r2SCAN run on La2PtAu in #123 finished: intraband plasma frequency ω_p (isotropic average) = 5.638 eV, bare in-plane plasma frequency ω_p,ab = 5.710 eV, free-carrier plasma energy in the c direction = 5.491 eV, product of resistivity and electron mean free path, averaged over directions = 9.335 10⁻¹⁶ Ω m², in-plane ρ_0 × λ (⊥ c) = 8.997 10⁻¹⁶ Ω m², (ρλ)_c = 10.10 10⁻¹⁶ Ω m²
HSE06 run on Te3SeO8 in C2, at 2 GPa (remark: without LO-TO splitting) finished: top zone-centre optical mode = 852 cm-1
r2SCAN+D3(BJ)-ATM run on NaLi2Se9 in #44 finished: average volume per atom = 24 Å^3/atom
PET-MAD-S 1.6 (machine-learned potential) run on NaAlTe2 in I4/mcm finished: average volume per atom = 29 Å^3/atom
AM05 run on Cu2ZnBr4 in #111 finished: computed minimum direct band gap = 1.431 eV
AM05 run on ScInS2 in #166 finished: computed minimum direct band gap = 1.325 eV
optPBE-vdW run on FePd3 in #166 finished: computed E_g = 0.0 eV [experimental value: FePd3 (Pm-3m): band gap 0 eV (a metal, no gap)]
r2SCAN run on In3Al2P2As3 in #44, applied [100]–[001] shear of +3% finished: computed minimum direct band gap = 1.125 eV
r2SCAN run on SiCN2 in #31 finished: average volume per atom = 9 Å^3/atom
PBEsol run on LiTaRuGe in #216 (remark: without LO-TO splitting) finished: top zone-centre optical mode = 443 cm-1
PET-OMat-S (machine-learned potential) run on CaMgZn2Al in #119, under biaxial strain of +0.75% in the (001) plane (remark: without LO-TO splitting) finished: top zone-centre optical mode = 261 cm-1
r2SCAN run on Pt2PdSn in #123 finished: average volume per atom = 16 Å^3/atom
PBEsol run on NiAuIn2 in #123, at a pressure of 10 GPa finished: average volume per atom = 16 Å^3/atom
r2SCAN+SOC run on LaPd4Au in #65 finished: formation energy per atom = -0.7 eV atom⁻¹
r2SCAN run on ordered Cd0.5Zn0.5S in #115 finished: energy difference ΔE with respect to the P63mc phase = -16.33 meV atom⁻¹
DD-r2SCANH run on Ag2CdZrS4 in #121, (100) plane strained biaxially by -1.5%, remaining dimensions unchanged finished: computed minimum direct band gap = 2.893 eV
r2SCAN run on ordered Mg0.5Cd0.5O in #166, (0001) plane strained biaxially by +2%, remaining dimensions unchanged finished: mean nearest-neighbour distance = 2.224 Å, shortest O–neighbor distance in the first coordination shell = 2.176 Å, first-shell O bond distance (max.) = 2.368 Å
PBEsol run on AuInS2 in #115 finished: formation energy per atom = -0.3 eV atom⁻¹
AM05 run on TiNbAl2 in Pmn21 (remark: doubtful: it includes the strain energy of another functional's geometry) finished: formation energy per atom = -0.3 eV atom⁻¹
RS-DDH run on AlScN2 in C2/m, +3% biaxial strain in the (100) plane finished: computed minimum direct band gap = 2.418 eV
WC run on YPd in #63 finished: formation energy per atom = -0.9 eV atom⁻¹ [experimental value: YPd (phase not stated): formation enthalpy -190 kJ/mol (298 K, high temperature calorimetry)]
PET-OMAD-S (machine-learned potential) run on YScAlN3 in #156, -0.8% strain applied along the [1-100] axis finished: elastic strain energy = 0.665 meV atom⁻¹, uniaxial normal stress (compression negative) = -2.394 GPa
RPA@r2SCAN run on BaBiAsO6 in P312 finished: formation energy per atom = -1.7 eV atom⁻¹
MS1 run on CsPSSe2 in #71 finished: average volume per atom = 37 Å^3/atom
DD-r2SCANH run on K2LiScI2Br4 in #87, under biaxial strain of -1.5% in the (110) plane finished: computed minimum direct band gap = 5.391 eV
LDA run on Ba2TiMnSe6 in #164, under biaxial strain of +1.5% in the (0001) plane (remark: not the ground state) finished: mean density of states in a window of roughly ±0.2 eV centred on E_F = 0.335 states/eV per atom, spin polarization P close to the Fermi level = -3.52 %, highest spin moment of any atom = 2.684 Bohr magnetons
r2SCAN run on SrTeF6 in #12 finished: average volume per atom = 23 Å^3/atom
MACE-MPA-0 (machine-learned potential) run on Sr2NbO4 in I4/mmm, -1% uniaxial strain along [110] finished: elastic strain energy = 0.519 meV atom⁻¹, uniaxial normal stress (compression negative) = -1.106 GPa
optB86b-vdW run on silver cyanide in #183 (remark: doubtful: it relaxed to a cell whose proportions differ from the given one's by over 8%) finished: formation energy per atom = 0.5 eV atom⁻¹ [experimental value: AgCN (R3m): formation enthalpy 146 kJ/mol (298 K, tabulated standard enthalpy)]
PBEsol run on KLi2CuO2 in #139 finished: lowest zone-center optical phonon frequency (negative if imaginary) = -55.04 cm-1
r2SCAN+D4 run on ordered CdSe0.5S0.5 in #65 finished: maximum phonon frequency at Γ (simulation cell) = 297.7 cm-1, CdS–CdSe mixing energy (P42/mnm endmembers as reference) = 2.384 meV atom⁻¹
HISS run on RaSrSeTe in R3m, on the lattice of BaSrSeTe finished: computed E_g = 2.7 eV